{"compound": "hexagonal Ti2SiN", "space_group": "P63/mmc, no. 194", "method": "r²SCAN", "enthalpy of formation [eV per atom]": -1.3}
{"compound": "tetragonal Ni-In-Pb compound Ni6InPb", "space_group": "P4/mmm, no. 123", "method": "r²SCAN", "enthalpy of formation [eV per atom]": 0.1}
{"compound": "tetragonal lanthanum manganese iridium silicide La2Mn3IrSi4", "space_group": "P-4m2, no. 115", "method": "r²SCAN", "enthalpy of formation [eV per atom]": -0.8}
{"compound": "cubic gold antimonide AuSb", "space_group": "Fm-3m, no. 225", "method": "r²SCAN", "enthalpy of formation [eV per atom]": 0.0}
{"compound": "monoclinic SrCoSbO5", "space_group": "P21/c, no. 14", "method": "r²SCAN", "enthalpy of formation [eV per atom]": -1.9}
{"compound": "cubic Rb2LiSbCl6", "space_group": "Fm-3m, no. 225", "method": "r²SCAN", "enthalpy of formation [eV per atom]": -1.7}
{"compound": "α-FeSO4", "space_group": "Cmcm, no. 63", "method": "r2SCAN+U", "enthalpy of formation [eV per atom]": -1.6, "experimental value": "formation enthalpy -932 kJ/mol (powder, 298.15 K, enthalpy of solution)"}
{"compound": "orthorhombic Mg2GaSbN4", "space_group": "Pmn21, no. 31", "method": "r²SCAN", "enthalpy of formation [eV per atom]": -0.6}
{"compound": "triclinic copper zinc molybdenum oxide CuZnMo2O8", "space_group": "P1, no. 1", "method": "r2SCAN+U", "enthalpy of formation [eV per atom]": -1.7}
{"compound": "Bi16O25", "space_group": "I-42m", "method": "r2SCAN+rVV10", "enthalpy of formation [eV per atom]": -1.3}
{"compound": "cubic Cr-Al compound CrAl4", "space_group": "Im-3m, no. 229", "method": "r²SCAN", "enthalpy of formation [eV per atom]": 0.1, "experimental value": "CrAl4 (ε): formation enthalpy -85.9 kJ/mol, or -0.178 eV/atom"}
{"compound": "orthorhombic Ce-Ni-Ga compound CeNi4Ga", "space_group": "Cmmm, no. 65", "method": "r²SCAN", "enthalpy of formation [eV per atom]": -0.4}
{"compound": "tetragonal ZnGa2SiP4", "space_group": "I-42m, no. 121", "method": "r²SCAN", "enthalpy of formation [eV per atom]": -0.5}
{"compound": "cubic platinum tin telluride PtSnTe", "space_group": "P213, no. 198", "method": "HSE06", "enthalpy of formation [eV per atom]": -0.6}
{"compound": "orthorhombic scandium telluride Sc5Te2", "space_group": "Cmcm, no. 63", "method": "r²SCAN", "enthalpy of formation [eV per atom]": -0.7}
{"compound": "Co2CuGe2", "space_group": "P3m1", "method": "r²SCAN", "enthalpy of formation [eV per atom]": 0.0}
{"compound": "orthorhombic hafnium molybdenum nitride HfMoN2", "space_group": "Pnma, no. 62", "method": "r²SCAN", "enthalpy of formation [eV per atom]": -1.3}
{"compound": "monoclinic Ag2InGaTe2Se2", "space_group": "C2, no. 5", "method": "r2SCAN+rVV10", "enthalpy of formation [eV per atom]": -0.4}
{"compound": "cubic ordered In0.75Al0.25P", "space_group": "P-43m, no. 215", "method": "r2SCAN+rVV10", "enthalpy of formation [eV per atom]": -0.4}
{"compound": "hexagonal nickel silicide Ni5Si3", "space_group": "P63/mcm, no. 193", "method": "r²SCAN", "enthalpy of formation [eV per atom]": -0.5}
{"compound": "tetragonal iron rhodium germanide Fe3Rh4Ge", "space_group": "P4/mmm, no. 123", "method": "r²SCAN", "enthalpy of formation [eV per atom]": -0.3}
{"compound": "monoclinic indium vanadium fluoride InVF4", "space_group": "C2/c, no. 15", "method": "r2SCAN+U", "enthalpy of formation [eV per atom]": -2.8}
{"compound": "cubic magnesium titanium oxide Mg6TiO8", "space_group": "Fm-3m, no. 225", "method": "r²SCAN", "enthalpy of formation [eV per atom]": -3.0}
{"compound": "orthorhombic yttrium rhodium germanide Y3RhGe2", "space_group": "Pnma, no. 62", "method": "r²SCAN", "enthalpy of formation [eV per atom]": -1.0}
{"compound": "orthorhombic chromium carbide Cr2C", "space_group": "Pbcn, no. 60", "system": "NSP calculation", "method": "r²SCAN", "enthalpy of formation [eV per atom]": 0.1}
{"compound": "tetragonal europium cobalt ruthenium germanide Eu2CoRu3Ge4", "space_group": "P-4m2, no. 115", "method": "r²SCAN", "enthalpy of formation [eV per atom]": -0.6}
{"compound": "MoTe", "space_group": "P63/m", "method": "r²SCAN", "enthalpy of formation [eV per atom]": -0.3}
{"compound": "Ni3Sn-type La3Al", "method": "r²SCAN", "enthalpy of formation [eV per atom]": -0.3}
{"compound": "trigonal gallium tin oxide GaSnO3", "space_group": "P-31m, no. 162", "method": "r²SCAN", "enthalpy of formation [eV per atom]": -1.7}
{"compound": "cubic cobalt titanium germanide Co2TiGe", "space_group": "Fm-3m, no. 225", "method": "r²SCAN", "enthalpy of formation [eV per atom]": -0.5, "experimental value": "formation enthalpy -237.2 kJ/mol (powder, 298 K, high-temperature direct synthesis calorimetry)"}
{"compound": "monoclinic Sr-Rh-Cd compound SrRhCd", "space_group": "P21/c, no. 14", "method": "r²SCAN", "enthalpy of formation [eV per atom]": -0.3}
{"compound": "orthorhombic yttrium cobalt boride YCo2B6", "space_group": "Immm, no. 71", "method": "r²SCAN", "enthalpy of formation [eV per atom]": -0.5}